Calculated properties

Q: What does r²SCAN+rVV10 give for ordered KI0.8Br0.2 (Immm, #71)?
A: The theoretical minimum direct band gap is 4.52 eV.

Q: What does r²SCAN give for Mg1 Pt1 (Pm-3m, #221)?
A: The volumetric mass density is 11.81 g/cc, the cohesive energy of the solid is 4.58 eV/atom and the density of states at the Fermi level is 0.452 per eV per atom.

Q: What does r²SCAN+U give for Fe1 I1 O3 Sr2 (Cm, #8)?
A: The maximum local magnetic moment is 3.71 μ_B, the magnetic polarization J is 0.00 T and the energy gain of the FM state over the most stable alternative spin configuration is -62 meV per magnetic atom.

Measurements on N4 Zr3 (cubic (c-N4 Zr3), I-43d) find a band gap of 1.6 eV.
Q: What does PBE give for N4 Zr3 (R-3, #148)?
A: The theoretical VBM–CBM gap is 1.25 eV.

Task: estimate the r²SCAN linear response, mean field result for Co1 O7 S2 (C2, #5) (transition: Néel).
Answer: molecular-field Néel point from a linear-response calculation 20 K

Task: estimate the r²SCAN result for Ta4ReSi3 (I4/mcm).
Answer: heat of formation -0.57 eV/atom

Q: What does r²SCAN0 give for F6 Sr1 Ti1 (Fm-3m, #225)?
A: The V/N is 19.4 Å³/atom.

Task: estimate the r²SCAN result for Mn2 N2 Ra1 (I4/mmm, #139).
Answer: heat of formation -0.58 eV/atom

Task: estimate the r²SCAN result for (P3N3Br6)(Br2) (P1).
Answer: magnetic moment per atom 0.00 μB/atom

Task: estimate the r²SCAN+U result for CuFe2O3 (R3m).
Answer: maximum local magnetic moment 3.94 μ_B and magnetic polarization J 0.00 T

Task: estimate the r²SCAN result for Ni1 O4 Te1 (P2/c, #13).
Answer: heat of formation -1.11 eV/atom

Q: What does r²SCAN+D4 give for H5 N1 P2 (C2/c, #15)?
A: The V/N is 11.8 Å³/atom.

Q: What does r²SCAN give for MnPtSi (Pnma) (no spin)?
A: The heat of formation is -0.21 eV/atom.

Task: estimate the r²SCAN+rVV10 result for Ba1 Gd1 I1 Te2 (Pnma, #62).
Answer: theoretical minimum direct band gap 1.68 eV

Q: What does HSE06 give for ordered Cs0.5Li0.5F (C2/c, #15)?
A: The theoretical minimum direct band gap is 8.57 eV.

Q: What does r²SCAN+rVV10 give for Ni1 S4 Ti1 Zr1 (Cm, #8)?
A: The volumetric mass density is 4.25 g/cc, the E_hull (compound itself excluded from the hull) is 12 meV/atom and the cohesive energy of the solid is 5.48 eV/atom.

Q: What does HSE06 give for Au1 Li3 S2 (Ibam, #72)?
A: The theoretical minimum direct band gap is 2.74 eV.

Task: estimate the r²SCAN result for Ac2 Ge1 Pd1 (Fm-3m, #225).
Answer: V/N 28.7 Å³/atom

Q: What does r²SCAN+rVV10 give for Al3 F13 Rb2 Tl2 (P2/m, #10)?
A: The theoretical minimum direct band gap is 5.45 eV.

Task: estimate the r²SCAN+rVV10 result for Hg1 O2 Tl2 (C2/m, #12).
Answer: theoretical minimum direct band gap 1.71 eV

Q: What does r²SCAN give for KBaSb2O6 (Fm-3m)?
A: The heat of formation is -1.97 eV/atom.

Experiment gives KNO3 (R3m) a volume of 15.04 Å³/atom (123 K, diffraction).
Q: What does PBE give for KNO3 (Pmmn)?
A: The V/N is 15.3 Å³/atom.

Task: estimate the r²SCAN result for F6 Pb1 Si1 (R-3m, #166).
Answer: heat of formation -3.15 eV/atom

Task: estimate the r²SCAN+U result for Li3 O5 V2 (P-1, #2).
Answer: maximum local magnetic moment 1.44 μ_B, magnetic polarization J 0.00 T and energy gain of the FM state over the most stable alternative spin configuration -21 meV per magnetic atom

Q: What does r²SCAN+U give for F2 Mn7 O6 (Cm, #8)?
A: The maximum local magnetic moment is 4.24 μ_B and the magnetic polarization J is 0.33 T.

Task: estimate the PBE result for Ag2 La1 Pt1 (Cmcm, #63).
Answer: V/N 22.2 Å³/atom

Q: What does r²SCAN give for Al5 Fe11 W4 (I4/m, #87)?
A: The V/N is 12.7 Å³/atom.

Task: estimate the r²SCAN+U result for Al1 Cr1 O3 (R3c, #161).
Answer: magnetic moment per atom 0.60 μB/atom

Q: What does HSE06 give for Ba4 Pt2 Sn1 (I-42d, #122)?
A: The theoretical VBM–CBM gap is 0.40 eV.

Q: What does r²SCAN give for Be4 Fe1 Nb1 (Cmmm, #65) (spin-paired calculation)?
A: The heat of formation is -0.08 eV/atom.

Experimentally, Ga1 H1 Sn1 Sr1 (P3m1) has a volume of 22.59 Å³/atom (diffraction).
Q: What does r²SCANh give for Ga1 H1 Sn1 Sr1 (P3m1, #156)?
A: The V/N is 22.0 Å³/atom.

Task: estimate the HSE06 result for In1 Mo2 O8 Rb1 (P-3m1, #164).
Answer: heat of formation -1.98 eV/atom